First-principles data

| Compound | Space group | System | Method | Remark | Result | measured |
|---|---|---|---|---|---|---|
| LiNCO | R3m | - | GW (G0W0@PBE) | - | computed minimum direct band gap 7.909 eV | - |
| β-V2O5 | - | +2% biaxial strain in the (001) plane | HSE06+D3(BJ) | - | computed minimum direct band gap 3.119 eV | unstrained V2O5 (Pmmn): smallest direct gap = 2.3 eV (powder, diffuse reflectance) |
| Ba4CuAuBi2 | P4/mmm | - | HSE | - | computed minimum direct band gap 0.951 eV; reciprocal of the direction-averaged inverse hole effective mass 0.150 m_0 | - |
| KAlSe2 | I4/mcm | -1.2% biaxial strain in the (001) plane | HSE | - | computed minimum direct band gap 3.989 eV; median optical transition energy E_med 7.252 eV; energy relative to the unstrained structure 1.370 meV per atom; average in-plane stress (tensile positive) -0.673 GPa | - |
| BaCdTiSe4 | P21/m | +2% biaxial strain in the (100) plane, other dimensions held | HSE | - | computed minimum direct band gap 2.561 eV | - |
| SrS3 | Aea2 | +1.2% biaxial strain in the (001) plane | B3LYP | - | computed minimum direct band gap 2.599 eV | - |
| Sb2TeO6 | Ccce | - | TASK | - | computed minimum direct band gap 2.238 eV | - |
| C10H8N2 | P21/c | +2% uniaxial strain along [001] | rSCAN | - | computed minimum direct band gap 3.442 eV | - |
| LiSr2AuO4 | P4/mmm | +2% biaxial strain in the (001) plane | HSEsol | - | computed minimum direct band gap 2.878 eV | - |
| LiAg2InCl6 | R3 | - | WC | - | computed minimum direct band gap 1.804 eV | - |
| Pb5MgSe3S3 | P4/mmm | - | MN15 | doubtful | computed minimum direct band gap 1.982 eV | - |
| LaGeTe3 | P-31m | - | r2SCAN+D3(BJ) | - | computed minimum direct band gap 1.183 eV | - |
| CaScAuSe3 | P21/m | - | HSE | - | computed minimum direct band gap 0.190 eV | - |
| CsGeSbI6 | P312 | - | DD-PBE0 | - | computed minimum direct band gap 3.538 eV | - |
| KInTe | Cmcm | - | r²SCAN | doubtful: the gap is so narrow that the bands may be crossed or inverted | computed minimum direct band gap 0.048 eV | - |
| Sr3Bi2Se6 | R-3m | +2.4% uniaxial strain along [1-100] | r2SCAN+D3(BJ) | - | computed minimum direct band gap 0.879 eV | - |
| CaZnO2 | Pmmn | - | HSE06@PBE | - | computed minimum direct band gap 4.650 eV | - |
| C26H28N4O2 | P21/c | at 1 GPa | GW (G0W0@PBE) | - | computed minimum direct band gap 3.413 eV | - |
| CaGe2O5 | P-1 | at 6 GPa | HSE | - | computed minimum direct band gap 5.054 eV | - |
| Ca2SnSe4 | Cmmm | - | HSE | - | computed minimum direct band gap 1.228 eV; median optical transition energy E_med 5.986 eV | - |
| C52H46S4 | P-1 | - | TM | - | computed minimum direct band gap 2.024 eV | - |
| WMo2Se4Te2 | P3m1 | +3.6% uniaxial strain along [11-20] | DFT-LDA | - | computed minimum direct band gap 0.627 eV | - |
| MgIn2Se4 | P-42m | - | HSE | - | computed minimum direct band gap 2.057 eV | - |
| Ba4Ta2O9 | P63/m | at 8 GPa | GGA-PBEsol | - | computed minimum direct band gap 4.139 eV | - |